Calculated properties

Mo3Al (space group Fm-3m, no. 225) | AM05 | atomic volume: 15 Å3/atom
Hf2ZrTi2N5 (space group Imm2, no. 44) | PET-OMAD-S (machine-learned potential) | B0: 248 GPa
L10 NiPt (space group P4/mmm, no. 123) | DFT-r2SCAN | magnetization M: 0.6 μ_B/atom; vs measured: NiPt (disordered, Fm-3m): saturation moment per atom = 0.25 μB (disordered, vibrating sample magnetometer)
NbSi2 (space group P6/mmm, no. 191) | PBE+rVV10L | atomic volume: 15 Å3/atom; vs measured: NbSi2 (P6222): volume = 14.60 Å³/atom (diffraction)
MnZn4 (space group Im-3m, no. 229), +1% uniaxial strain along [001] | DFT-PBEsol (remark: not the ground state; doubtful) | near-Fermi-level density of states (DOS, window half-width ≈ 0.4 eV): 0.756 states/eV per atom
InB5N6 (space group P-62m, no. 189) | r2SCAN+D3(BJ) | atomic volume: 10 Å3/atom
w-BN (space group P63mc), +2.4% biaxial strain in the (0001) plane | non-SCC DFTB (tight binding) (remark: without LO-TO splitting) | highest phonon wavenumber at q = 0 (without LO–TO splitting): 929 cm-1; vs measured: unstrained BN (hexagonal, AA' stacking, P63/mmc): highest zone-centre phonon = 1367 cm⁻¹ (infrared spectroscopy)
NaVS3 (space group R3c, no. 161), on the lattice of NaNbS3 | DFT-PBEsol | computed smallest direct gap: 0.613 eV
KI, sheet | HSE06@PBE | computed E_gap: 5.0 eV
SnSiO4 (space group I4_1md, no. 109) | DFT-PBE | hole conductivity effective mass (directional harmonic mean): 1.466 m_e
Ta2W3Ge5Si5 (space group Cm, no. 8), -3.6% uniaxial strain along [010] | DFT-r2SCAN | near-Fermi-level density of states (DOS, window half-width ≈ 0.4 eV): 0.240 states/eV per atom
HgZnSe2 (space group P3m1, no. 156), +3% shear strain between [11-20] and [1-100] | Stillinger-Weber (force field) | minimum optical phonon frequency ω_min at the Γ point (imaginary modes negative): 55.83 cm-1
MnCuCd2 (space group P4/mmm, no. 123), -1.2% biaxial strain in the (001) plane | DFT-PBE | unit-cell edge length a: 3.058 Å | lattice parameter c: 7.363 Å | ρ: 8.277 g/cm3 | mean NN distance: 2.811 Å | minimum distance from Mn to its nearest neighbors: 2.900 Å | longest Mn bond length in the first coordination shell: 3.058 Å
LaFeO3 (space group P3m1, no. 156) | DFT-PBEsol | ρ: 6.107 g/cm3 | mean NN distance: 2.111 Å | unit-cell edge length a: 3.675 Å | lattice parameter c: 5.643 Å | average distance from the Fe site to its 4 nearest neighbors: 2.052 Å; vs measured: LaFeO3 (orthorhombic perovskite, Pbnm setting, Pnma): density = 6.656 g/cm³ (X-ray density)
AgBr (space group F-43m), +0.5% biaxial strain in the (001) plane | DFT-PBE | average electron effective mass: 0.21 m_e; vs measured: unstrained AgBr (Fm-3m): electron mass = 0.289 m_e (polaron mass, low temperature, cyclotron resonance)
Al4PAs3 (space group Pmm2, no. 25), +0.75% biaxial strain in the (001) plane | r2SCAN+D3(BJ) | computed smallest direct gap: 1.739 eV
MgCd2ZnTe4 (space group Cm, no. 8), +4.5% shear strain between [100] and [010] | DFT-r2SCAN | average electron effective mass: 0.13 m_e
BaSrRu2O6 (space group Fm-3m), -0.5% biaxial strain in the (111) plane | SevenNet-0 (machine-learned potential) | atomic volume: 13 Å3/atom
TaIrO4 (space group Cmmm, no. 65) | DFT (LDA) (remark: doubtful: it includes the strain energy of another functional's geometry) | formation energy per atom: -2.1 eV atom⁻¹
monoclinic HfO2 (space group P21/c) | DFT (LDA) | atomic volume: 11 Å3/atom; vs measured: volume = 11.53 Å³/atom (diffraction)
LuTaO4 (space group P2/c, no. 13), +3% biaxial strain in the (001) plane, other dimensions held | DFT-PBE | mean NN distance: 2.004 Å | minimum distance from Lu to its nearest neighbors: 2.218 Å | longest Lu bond length in the first coordination shell: 2.380 Å
SiO2 (space group C2/c, no. 15), -1.5% biaxial strain in the (001) plane | DFT-PBE | computed smallest direct gap: 5.624 eV; vs measured: unstrained SiO2 (P42/mnm): optical gap = 8.75 eV (single crystal, 290 K, optical absorption threshold)
Al4HfZrC5 (space group R3m, no. 160) | MACE-MPA-0 (machine-learned potential) | formation energy per atom: -0.4 eV atom⁻¹
double perovskite Sr2MgWO6 (space group I4/m, no. 87), +2% biaxial strain in the (001) plane, other dimensions held | DFT-PBE (remark: without LO-TO splitting) | highest phonon wavenumber at q = 0 (without LO–TO splitting): 785 cm-1; vs measured: unstrained Sr2MgWO6 (I4/m): highest zone-centre phonon = 857 cm⁻¹ (powder, Raman)